Simulation summary

Within DFT (PBEsol), HgCd6Te7 in I-4m2 is found to have a calculated band gap of 0.39 eV.

Within DD-RSH-CAM, BrI in Cmcm (started as Cmcm) is found to have a calculated band gap of 1.82 eV.

rubidium lead trichloride in I4/mcm was studied in DFT (PBEsol), where its calculated band gap equals 2.17 eV.

Within PBEsol+DMFT, PtCo3Ag3Cu in P-4m2 is found to have a calculated band gap of 0.00 eV.

In3Ga3NP4As in P1 (-0.75% biaxial strain in the (010) plane) was studied in r2SCAN+D4, where its calculated band gap equals 0.76 eV.

Within HSE06 hybrid DFT, CaB2F8 in P-3m1 (-0.8% (0001) biaxial strain) is found to have a calculated band gap of 10.41 eV.

Cs2NaFeF6 in Fm-3m was studied in PBEsol+DMFT, where its calculated band gap equals 6.27 eV.

Within TASK, TaPt2S4Te2 in C2/m (remark: doubtful: a missing or small moment may come from starting with too little spin, or none) is found to have a calculated band gap of 0.00 eV.

VRh in P4/mmm was studied in GW (G0W0@PBEsol), where its calculated band gap equals 0.00 eV.

Within r2SCAN meta-GGA, Gd2BiO2 in I4/mmm (-2% biaxial strain in the (001) plane) is found to have a calculated band gap of 0.00 eV.

Within rMGGAC, Rb2GeBr3Cl2I in Cm (Cm ordered phase, 60% dissimilar pairs) is found to have a calculated band gap of 1.55 eV.

Within r2SCAN meta-GGA, AgGa6Sn in Cmmm (P4/mmm atomic arrangement) is found to have a calculated band gap of 0.00 eV.

Within GW (G0W0@HSE06), calcium selenide in P63/mmc is found to have a calculated band gap of 3.37 eV. Measurements on CaSe (NaCl type, Fm-3m) find a band gap of 3.85 eV (single crystal, 2 K, indirect, X conduction band to Gamma valence band).

Within HSE06 hybrid DFT, ordered Ge0.5Si0.5O2 in I41md (+1.5% (001) biaxial strain) is found to have a calculated band gap of 5.11 eV.

SiAl2C in R-3m was studied in MS2, where its calculated band gap equals 0.00 eV.

Within EV93, Lu2Bi4O9 in C2/m is found to have a calculated band gap of 1.38 eV.

Within DFT (PBEsol), CaRuPb2O6 in R-3 (R-3 order with 57% unlike pairs) is found to have a calculated band gap of 0.00 eV.

In3AlP2Sb2 in Amm2 was studied in WC, where its calculated band gap equals 0.00 eV.

Within r2SCAN+SOC, dicalcium manganate in I4/mmm (remark: not the ground state) is found to have a calculated band gap of 0.40 eV.

Within rVV10, C2H6Cd in P21/c (pressurized to 6 GPa) is found to have a calculated band gap of 3.63 eV.

Within r2SCAN+D3(BJ), C14H9I in Pnma (pressurized to 3 GPa) is found to have a calculated band gap of 2.53 eV.

Within ωB97X, BeAg2SiS4 in P1 is found to have a calculated band gap of 7.98 eV.

zinc antimonate in C2/m (using the ZnV2O6 cell parameters) was studied in DFT (PBEsol), where its calculated band gap equals 0.70 eV. As measured, unstrained ZnSb2O6 (P42/mnm) has a band gap of 3.35 eV (powder, UV-vis diffuse reflectance).

CdHgZn2Te4 in Aem2 (Cm ordered phase, 62% dissimilar pairs) was studied in HSE06 hybrid DFT, where its calculated band gap equals 1.29 eV.